Task: estimate the DFT-PBEsol result for MgHgSe2 (space group R3m).
Answer: E_form -0.7 eV/atom

Q: What does DFT-PBEsol give for Sr₃FeIrO₆ (space group R3̄c, no. 167)?
A: The E_form is -2.1 eV/atom.

Task: estimate the DFT-PBEsol result for PbGeZrTiO6 (space group Pmm2).
Answer: E_form -2.4 eV/atom

Q: What does DFT-PBEsol give for rock-salt ZrS (space group Fm-3m)?
A: The E_form is -1.6 eV/atom.

Q: What does DFT-PBEsol give for KBiZrTiO₆ (space group Cm, no. 8) (remark: doubtful: it includes the strain energy of another functional's geometry)?
A: The E_form is -2.5 eV/atom.

Task: estimate the PET-MAD-S 1.6 (machine-learned potential) result for K₅NaSe₃ (space group P6̄2m, no. 189).
Answer: E_form -1.1 eV/atom

Q: What does PW91 give for MoNi (space group R3̄m, no. 166)?
A: The E_form is 0.2 eV/atom.

Task: estimate the DFT-PBE result for CdBeSSe (space group P3m1, no. 156).
Answer: E_form -0.6 eV/atom

Task: estimate the DFT-PBE result for CsSrWNbO₆ (space group F4̄3m, no. 216).
Answer: E_form -2.4 eV/atom

Q: What does DFT-r2SCAN give for HfTiO₄ (space group P4̄m2, no. 115) (remark: doubtful: it includes the strain energy of another functional's geometry)?
A: The E_form is -3.5 eV/atom.
Measurements on HfTiO4 (orthorhombic alpha-PbO2 type, disordered, Pbcn) find a formation enthalpy of -3.513 eV/atom (powder, 298 K, oxide-melt solution calorimetry with tabulated oxide enthalpies).

Task: estimate the PBE+D3(BJ) result for ZrHfS2Se2 (space group P-3m1).
Answer: E_form -1.5 eV/atom

Task: estimate the rev-vdW-DF2 result for AlB3N2As2 (space group P3m1).
Answer: E_form 0.2 eV/atom

Task: estimate the DFT-PBE result for WBiBr (space group P6̄m2, no. 187) (remark: doubtful: it includes the strain energy of another functional's geometry).
Answer: E_form 0.5 eV/atom

Q: What does DFT-PBEsol give for Pb₂CGe (space group P4̄m2, no. 115)?
A: The E_form is 1.0 eV/atom.

Task: estimate the DFT-r2SCAN result for CdZnO2 (space group Cmmm).
Answer: E_form -1.4 eV/atom

Task: estimate the DFT-PBEsol result for FeAsO₃ (space group R3m, no. 160) (remark: not the ground state).
Answer: E_form -1.1 eV/atom

Task: estimate the MACE-MPA-0 (machine-learned potential) result for MgCdPb₂O₄ (space group P4mm, no. 99) (remark: doubtful: it includes the strain energy of another functional's geometry).
Answer: E_form -1.4 eV/atom

Q: What does DFT-PBE give for V₂TaNbO₈ (space group Imm2, no. 44)?
A: The E_form is -2.6 eV/atom.

Task: estimate the DFT-PBE result for SnO₂ (space group C222₁, no. 20).
Answer: E_form -1.3 eV/atom
In the lab, SnO2 (rutile, P42/mnm) shows a formation enthalpy of -138.8 kcal/mol, or -2.006 eV/atom.

Q: What does DFT-PBEsol give for SrSnO2 (space group P4mm) (remark: doubtful: it includes the strain energy of another functional's geometry)?
A: The E_form is -2.0 eV/atom.

Q: What does PET-MAD-S 1.6 (machine-learned potential) give for SbAlNP (space group R3m, no. 160)?
A: The E_form is 0.0 eV/atom.

Q: What does MACE-MPA-0 (machine-learned potential) give for In₂Ga₂SiO₈ (space group C2/m, no. 12)?
A: The E_form is -2.0 eV/atom.

Task: estimate the SCAN result for BaPbTi₂O₆ (space group P4/mmm, no. 123) (remark: doubtful: it includes the strain energy of another functional's geometry).
Answer: E_form -3.0 eV/atom

Task: estimate the PW91 result for InGaAs₂ (space group Cm, no. 8) (Cm atomic arrangement with 44% mixed pairs) (remark: doubtful: it includes the strain energy of another functional's geometry).
Answer: E_form -0.3 eV/atom

Q: What does DFT-PBEsol give for TiMo (space group Cmmm, no. 65)?
A: The E_form is -0.1 eV/atom.

Q: What does SevenNet-l3i5 (machine-learned potential) give for Sn₂CO₆ (space group C222, no. 21)?
A: The E_form is -1.1 eV/atom.

Task: estimate the rev-vdW-DF2 result for ReSSe (space group R3m).
Answer: E_form -0.3 eV/atom

Q: What does DFT (LDA) give for Cu₃O₂Se (space group P6̄m2, no. 187) (remark: doubtful: it includes the strain energy of another functional's geometry)?
A: The E_form is -0.3 eV/atom.

Task: estimate the SevenNet-l3i5 (machine-learned potential) result for Sc₂ZnO₄ (space group R3m, no. 160).
Answer: E_form -2.9 eV/atom

Q: What does DFT-PBEsol give for InBSb₂ (space group R3m, no. 160)?
A: The E_form is 0.4 eV/atom.

Q: What does DFT-r2SCAN give for Zr₂Ge₂SeO (space group P4mm, no. 99)?
A: The E_form is -1.3 eV/atom.

Q: What does DFT-PBE give for HfV₆Al₆ (space group P6/mmm, no. 191)?
A: The E_form is -0.1 eV/atom.